Calculated properties

Task: estimate the DFT-PBEsol result for a neutral N interstitial in CaCr2B6 (Immm) (27-atom cell, from the pure elements).
Answer: defect formation energy 2.24 eV

Task: estimate the DFT (r2SCAN) result for Nb_Sc in CaPt2ScTi (I-4m2) (1 in 5).
Answer: substitution energy 1.23 eV

Task: estimate the hybrid DFT (HSE06) result for neutral As_Al (site 1 of 3) in AlAsGaSb (P1) (36-atom cell, from the pure elements) (remark: doubtful: it includes the strain energy of another functional's geometry).
Answer: defect formation energy 2.29 eV

Q: What does WC give for the (110) surface of TiVMoPt (F-43m) (8.7 Å film) (remark: doubtful: it includes the strain energy of another functional's geometry)?
A: The surface energy is 2.46 J/m².

Task: estimate the MVS result for Mn3C (trimanganese carbide) (Pnma).
Answer: density of states within about 0.4 eV of the Fermi level 1.098 states/eV per atom

Q: What does DFT-PBEsol give for Hf substituting for La in LaAg2Al3 (P6/mmm) (1 in 9) (remark: doubtful)?
A: The substitution energy is 2.24 eV.

Task: estimate the HSE12+SOC result for a (11-20)-oriented surface of AuNi2Sn2 (P3m1) (6.4 Å film) (remark: doubtful).
Answer: density of states within about 0.2 eV of the Fermi level 0.356 states/eV per atom

Task: estimate the optB88-vdW result for the (100) surface of LaAu2GaSn (P4/nmm) (6.8 Å film).
Answer: work function 3.90 eV

Task: estimate the PET-MAD-S 1.6 (machine-learned potential) result for neutral Va_Se (next to 2 Sr and 3 Y) in AgSe3SrY (C2/m) (36-atom cell, from the pure elements).
Answer: defect formation energy 3.66 eV

Q: What does rMS-RPBEl give for a (110)-oriented surface of Co2ScTi (P4/mmm) (6.3 Å film) (remark: doubtful)?
A: The density of states within about 0.2 eV of the Fermi level is 0.852 states/eV per atom, the spin polarisation near the Fermi level is -22.48 % and the largest spin moment on one atom is 1.146 μB.

Task: estimate the rVV10 result for a nanosheet of MnNiSTe (R3m) (2 layers) (remark: doubtful).
Answer: work function 4.87 eV

Q: What does DFT (r2SCAN) give for Ag substituting for Nb (12-fold site) in Nb3B4 (C2/m) (1 in 15)?
A: The density of states within about 0.4 eV of the Fermi level is 0.232 states/eV per atom.

Q: What does DFT-PBEsol give for the (100) surface of In2Ga3P4As (Imm2) (6.0 Å film)?
A: The mean distance to the nearest neighbour is 2.420 Å, the distance between the film's outermost nuclei is 4.618 Å and the shortest distance between two atoms is 2.351 Å.

Q: What does v2-sregTM give for a neutral N interstitial in Mg3Pd12Ga (P4/mmm) (32-atom cell)?
A: The density of states within about 0.4 eV of the Fermi level is 0.743 states/eV per atom.

Task: estimate the SOGGA11 result for Ca4IrO6 (R-3c).
Answer: largest spin moment on one atom 0.551 μB
In experiments on it, the ordered moment is 0.42 μB (for Ir, taking the moments' arrangement from a calculation, at 4 K, by neutron diffraction, on a powder).

Q: What does DFT (r2SCAN) give for the (110) surface of TiNi3Zn2 (P4/mmm) (3.8 Å film)?
A: The mean distance to the nearest neighbour is 2.423 Å, the distance between the film's outermost nuclei is 2.266 Å and the shortest distance between two atoms is 2.398 Å.

Task: estimate the hybrid DFT (HSE06) result for a (0001)-oriented surface of AuPt3Sb8 (R-3) (11.3 Å film).
Answer: density of states within about 0.2 eV of the Fermi level 0.376 states/eV per atom

Q: What does AM05 give for GaIn3N4 (P-4m2)?
A: The calculated gap between filled and empty levels is 0.000 eV.

Task: estimate the hybrid DFT (HSE06) result for As4Be2SiSn (I-4).
Answer: hole mass (harmonic mean over directions) 0.208 m_e

Task: estimate the r2SCAN+rVV10 result for neutral Pt_Ni in Cu5NiPt2 (Pbam) (32-atom cell).
Answer: density of states within about 0.4 eV of the Fermi level 0.637 states/eV per atom

Task: estimate the PBEsol+DMFT result for W substituting for Mo in Ti4MoC4N (R-3m) (1 in 4).
Answer: largest lasting moment of a d shell in the paramagnet 0.082 μB and largest instantaneous moment of a d shell 1.727 μB

Q: What does HISS+SOC give for RbKBi2O4 (C2)?
A: The mean electron mass is 0.82 electron masses.

Q: What does DFT (r2SCAN) give for N_S (3-fold site) in Hf5S8 (R-3m) (1 in 16)?
A: The substitution energy is 0.19 eV.

Q: What does DFT (r2SCAN) give for AlCaGaMg5 (C2/c)?
A: The energy of formation is -0.13 eV per atom.